According to PET-OMat-S (machine-learned potential), GeWO5 (space group I4mm) has a V/N of 16.7 Å³ per atom.
According to PBEsol, indium gallium aluminum sulfide (InGa2AlS6) (space group R3) has a V/N of 18.7 Å³ per atom.
At the r²SCAN level, CuSiO3 (space group Pmn2_1) (remark: doubtful: it relaxed to a cell whose proportions differ from the given one's by over 8%) shows a V/N of 12.3 Å³ per atom. As measured, CuSiO3 (R-3) has a volume of 15.50 Å³/atom (diffraction).
At the MACE-MPA-0 (machine-learned potential) level, Sc2InN3 (space group P4/mmm) (+3% uniaxial strain along [001]) shows a V/N of 12.2 Å³ per atom.
According to PBEsol, lithium manganese arsenide (LiMnAs) (space group P4/nmm) has a V/N of 14.3 Å³ per atom.
At the r²SCAN level, Ga4PAs2Sb (space group I-42m) shows a V/N of 23.5 Å³ per atom.
At the r²SCAN+rVV10 level, indium sulfide (InS) (space group P-6m2) shows a V/N of 26.3 Å³ per atom. When InS (Pnnm) is measured, the volume is 23.29 Å³/atom (diffraction).
At the rev-vdW-DF2 level, HfSSe (space group P2/m) ((100) plane strained biaxially by +1.5%) shows a V/N of 24.2 Å³ per atom.
According to PBEsol, B6O (space group R-3m) (uniaxial strain ε = -0.8% along [1-100]) has a V/N of 7.3 Å³ per atom. In the lab, unstrained B6O (R-3m) shows a volume of 7.34 Å³/atom (diffraction).
At the GFN1-xTB (tight binding) level, tin bismuth selenide (SnBi2Se4) (space group F222) shows a V/N of 25.5 Å³ per atom.
At the MS2 level, InAl2P2As (space group P3m1) shows a V/N of 22.8 Å³ per atom.
At the PET-MAD-S 1.6 (machine-learned potential) level, the Li-Ag compound LiAg (space group Cmcm) shows a V/N of 16.8 Å³ per atom. In experiments on LiAg (Pm-3m), the volume is 15.90 Å³/atom (diffraction).
At the r²SCAN level, scandium gallium aluminum oxide (Sc2GaAlO6) (space group P-6m2) (uniaxial strain ε = -2.25% along [1-100]) shows a V/N of 10.6 Å³ per atom.
At the PBEsol level, the Ag-Pd-Au-Sn compound AgPd6AuSn4 (space group C2/m) shows a V/N of 16.9 Å³ per atom.
At the PBE level, titanium iron indium arsenide (Ti2Fe4InAs) (space group R-3m) shows a V/N of 12.9 Å³ per atom.
At the PBE level, lanthanum yttrium scandium oxide (LaYSc2O6) (space group Pm) (at 1.5 GPa) shows a V/N of 13.7 Å³ per atom.